Computed values

DFT-r2SCAN run on NaNbO3 (Pna21) finished: Nb quadrupolar coupling constant CQ (absolute value) = 20.0 MHz, highest nuclear quadrupole resonance frequency of niobium = 3.24 MHz; vs measured: NaNbO3 (Pmc21): quadrupole coupling = 20.3 MHz (for Nb, for ⁹³Nb, by nuclear magnetic resonance)
DFT-r2SCAN run on CuGaAl4 (C2/m) finished: Ga quadrupolar coupling constant CQ (absolute value) = 13.7 MHz, highest nuclear quadrupole resonance frequency of gallium = 7.55 MHz
r2SCAN+U+rVV10 run on Tl2PbMnBr6 (R-3) finished: Mn quadrupolar coupling constant CQ (absolute value) = 2.59 MHz, highest nuclear quadrupole resonance frequency of manganese = 0.778 MHz, Vzz(Br) = 16.5 ×10²¹ V/m², electric field gradient asymmetry η at the bromine nucleus = 0.10, Br quadrupolar coupling constant CQ (absolute value) = 123 MHz, highest nuclear quadrupole resonance frequency of bromine = 61.5 MHz
r2SCAN+rVV10 run on KCaCuCl4 (P21/m) finished: Ca quadrupolar coupling constant CQ (absolute value) = 2.25 MHz, highest nuclear quadrupole resonance frequency of calcium = 0.450 MHz, Vzz(Cu) = -0.74 ×10²¹ V/m², electric field gradient asymmetry η at the copper nucleus = 0.90, Cu quadrupolar coupling constant CQ (absolute value) = 3.94 MHz, highest nuclear quadrupole resonance frequency of copper = 2.22 MHz
r2SCAN+U run on ZnTiV(PO4)3 (Cc) finished: Ti quadrupolar coupling constant CQ (absolute value) = 2.91 MHz, highest nuclear quadrupole resonance frequency of titanium = 0.602 MHz, Vzz(V) = -6.91 ×10²¹ V/m², electric field gradient asymmetry η at the vanadium nucleus = 0.97, V quadrupolar coupling constant CQ (absolute value) = 8.69 MHz, highest nuclear quadrupole resonance frequency of vanadium = 1.67 MHz
DFT-r2SCAN run on BiTiNbO6 (P-31c) finished: Ti quadrupolar coupling constant CQ (absolute value) = 2.26 MHz, highest nuclear quadrupole resonance frequency of titanium = 0.484 MHz, Vzz(Nb) = 3.53 ×10²¹ V/m², electric field gradient asymmetry η at the niobium nucleus = 0.00, Nb quadrupolar coupling constant CQ (absolute value) = 27.3 MHz, highest nuclear quadrupole resonance frequency of niobium = 4.55 MHz
DFT-r2SCAN run on PdGaO2 (R-3m) finished: O quadrupolar coupling constant CQ (absolute value) = 2.90 MHz, highest nuclear quadrupole resonance frequency of oxygen = 0.870 MHz
DFT-r2SCAN run on Pd7In2Ga2 (P-1) finished: Ga quadrupolar coupling constant CQ (absolute value) = 10.9 MHz, highest nuclear quadrupole resonance frequency of gallium = 6.15 MHz
r2SCAN+rVV10 run on Rb3HIBr (C2/m) finished: I quadrupolar coupling constant CQ (absolute value) = 26.3 MHz, highest nuclear quadrupole resonance frequency of iodine = 7.87 MHz, Vzz(Br) = -1.41 ×10²¹ V/m², electric field gradient asymmetry η at the bromine nucleus = 0.95, Br quadrupolar coupling constant CQ (absolute value) = 10.5 MHz, highest nuclear quadrupole resonance frequency of bromine = 6.00 MHz
r2SCAN+rVV10 run on C16H11MnMoO9S2 (P-1) finished: Mo quadrupolar coupling constant CQ (absolute value) = 3.98 MHz, highest nuclear quadrupole resonance frequency of molybdenum = 1.14 MHz
r2SCAN+U run on BaPr2NiO5 (Immm) finished: Ni quadrupolar coupling constant CQ (absolute value) = 46.1 MHz, highest nuclear quadrupole resonance frequency of nickel = 23.1 MHz
DFT-r2SCAN run on CsInSn2F8 (P-1) finished: In quadrupolar coupling constant CQ (absolute value) = 115 MHz, highest nuclear quadrupole resonance frequency of indium = 18.6 MHz, Vzz(Sn) = -23.9 ×10²¹ V/m², electric field gradient asymmetry η at the tin nucleus = 0.21
r2SCAN+rVV10 run on BaSrMnSe3 (Pnma) finished: Sr quadrupolar coupling constant CQ (absolute value) = 18.6 MHz, highest nuclear quadrupole resonance frequency of strontium = 2.84 MHz, Vzz(Mn) = -1.28 ×10²¹ V/m², electric field gradient asymmetry η at the manganese nucleus = 0.90, Mn quadrupolar coupling constant CQ (absolute value) = 10.2 MHz, highest nuclear quadrupole resonance frequency of manganese = 2.74 MHz
DFT-r2SCAN run on Zr4MoNi (F-43m) finished: Ni quadrupolar coupling constant CQ (absolute value) = 28.7 MHz, highest nuclear quadrupole resonance frequency of nickel = 14.3 MHz
r2SCAN+rVV10 run on HfTaTe4 (P2/m) finished: Ta quadrupolar coupling constant CQ (absolute value) = 1293 MHz, highest nuclear quadrupole resonance frequency of tantalum = 275 MHz
DFT-r2SCAN run on CaSc2Pd2 (P4/mbm) finished: Sc quadrupolar coupling constant CQ (absolute value) = 14.1 MHz, highest nuclear quadrupole resonance frequency of scandium = 3.02 MHz, Vzz(Pd) = 6.16 ×10²¹ V/m², electric field gradient asymmetry η at the palladium nucleus = 0.83, Pd quadrupolar coupling constant CQ (absolute value) = 98.3 MHz, highest nuclear quadrupole resonance frequency of palladium = 26.7 MHz
DFT-r2SCAN run on ScHfAu2Ga2 (P-6m2) finished: Hf quadrupolar coupling constant CQ (absolute value) = 614 MHz, highest nuclear quadrupole resonance frequency of hafnium = 132 MHz, Vzz(Ga) = 7.17 ×10²¹ V/m², electric field gradient asymmetry η at the gallium nucleus = 0.00, Ga quadrupolar coupling constant CQ (absolute value) = 29.7 MHz, highest nuclear quadrupole resonance frequency of gallium = 14.8 MHz
DFT-r2SCAN run on SrPdGa2Si (Imm2) finished: Pd quadrupolar coupling constant CQ (absolute value) = 52.9 MHz, highest nuclear quadrupole resonance frequency of palladium = 15.7 MHz, Vzz(Si) = -1.73 ×10²¹ V/m², electric field gradient asymmetry η at the silicon nucleus = 0.42
DFT-r2SCAN run on weberite-type Ag2ZnAlF7 finished: Al quadrupolar coupling constant CQ (absolute value) = 1.48 MHz, highest nuclear quadrupole resonance frequency of aluminum = 0.440 MHz
DFT-r2SCAN run on ZrPdAl2 (P4/mmm) finished: Pd quadrupolar coupling constant CQ (absolute value) = 13.9 MHz, highest nuclear quadrupole resonance frequency of palladium = 4.16 MHz, Vzz(Al) = -1.16 ×10²¹ V/m², electric field gradient asymmetry η at the aluminum nucleus = 0.00, Al quadrupolar coupling constant CQ (absolute value) = 4.12 MHz, highest nuclear quadrupole resonance frequency of aluminum = 1.23 MHz
r2SCAN+rVV10 run on Cs3NbOS3 (R3m) finished: Nb quadrupolar coupling constant CQ (absolute value) = 4.07 MHz, highest nuclear quadrupole resonance frequency of niobium = 0.679 MHz, Vzz(O) = -0.89 ×10²¹ V/m², electric field gradient asymmetry η at the oxygen nucleus = 0.00, O quadrupolar coupling constant CQ (absolute value) = 0.553 MHz, highest nuclear quadrupole resonance frequency of oxygen = 0.166 MHz
r2SCAN+U run on BaCu(CO3)F2 (P63/m) finished: O quadrupolar coupling constant CQ (absolute value) = 7.17 MHz, highest nuclear quadrupole resonance frequency of oxygen = 2.03 MHz, Vzz(F) = 8.09 ×10²¹ V/m², electric field gradient asymmetry η at the fluorine nucleus = 0.00
DFT-r2SCAN run on BaGeRuO5 (C2/c) finished: Ge quadrupolar coupling constant CQ (absolute value) = 6.49 MHz, highest nuclear quadrupole resonance frequency of germanium = 1.08 MHz, Vzz(Ru) = 4.49 ×10²¹ V/m², electric field gradient asymmetry η at the ruthenium nucleus = 0.93, Ru quadrupolar coupling constant CQ (absolute value) = 49.9 MHz, highest nuclear quadrupole resonance frequency of ruthenium = 13.4 MHz
r2SCAN+rVV10 run on SrAs (Immm) finished: As quadrupolar coupling constant CQ (absolute value) = 234 MHz, highest nuclear quadrupole resonance frequency of arsenic = 117 MHz
DFT-r2SCAN run on Sr2Mg4GaSn3 (P-4m2) finished: Ga quadrupolar coupling constant CQ (absolute value) = 43.8 MHz, highest nuclear quadrupole resonance frequency of gallium = 21.9 MHz
DFT-r2SCAN run on La2NiCu3Ge4 (P-4m2) finished: Ni quadrupolar coupling constant CQ (absolute value) = 2.08 MHz, highest nuclear quadrupole resonance frequency of nickel = 1.04 MHz
DFT-r2SCAN run on Pb2Cd(BO3)2 (C2/m) finished: B quadrupolar coupling constant CQ (absolute value) = 2.58 MHz, highest nuclear quadrupole resonance frequency of boron = 1.29 MHz
r2SCAN+rVV10 run on C18H28MnN6O2S2 (P-1) finished: O quadrupolar coupling constant CQ (absolute value) = 10.6 MHz, highest nuclear quadrupole resonance frequency of oxygen = 2.91 MHz, Vzz(S) = 21.1 ×10²¹ V/m², electric field gradient asymmetry η at the sulfur nucleus = 0.10, S quadrupolar coupling constant CQ (absolute value) = 35.3 MHz, highest nuclear quadrupole resonance frequency of sulfur = 17.7 MHz
DFT-r2SCAN run on LaPdCuAu (R3m) finished: Pd quadrupolar coupling constant CQ (absolute value) = 135 MHz, highest nuclear quadrupole resonance frequency of palladium = 40.4 MHz, Vzz(Cu) = 4.30 ×10²¹ V/m², electric field gradient asymmetry η at the copper nucleus = 0.00, Cu quadrupolar coupling constant CQ (absolute value) = 22.8 MHz, highest nuclear quadrupole resonance frequency of copper = 11.4 MHz
DFT-r2SCAN run on SrLaIr2Ge4 (Amm2) finished: La quadrupolar coupling constant CQ (absolute value) = 16.5 MHz, highest nuclear quadrupole resonance frequency of lanthanum = 3.53 MHz
DFT-r2SCAN run on Hf3RuAl3Si2 (P-62m) finished: Ru quadrupolar coupling constant CQ (absolute value) = 12.4 MHz, highest nuclear quadrupole resonance frequency of ruthenium = 3.72 MHz, Vzz(Al) = -2.44 ×10²¹ V/m², electric field gradient asymmetry η at the aluminum nucleus = 0.57, Al quadrupolar coupling constant CQ (absolute value) = 8.64 MHz, highest nuclear quadrupole resonance frequency of aluminum = 2.45 MHz
DFT-r2SCAN run on Sr2ScSbO6 (I4/m) finished: Sc quadrupolar coupling constant CQ (absolute value) = 1.10 MHz, highest nuclear quadrupole resonance frequency of scandium = 0.235 MHz, Vzz(Sb) = 0.82 ×10²¹ V/m², electric field gradient asymmetry η at the antimony nucleus = 0.00, Sb quadrupolar coupling constant CQ (absolute value) = 10.8 MHz, highest nuclear quadrupole resonance frequency of antimony = 3.24 MHz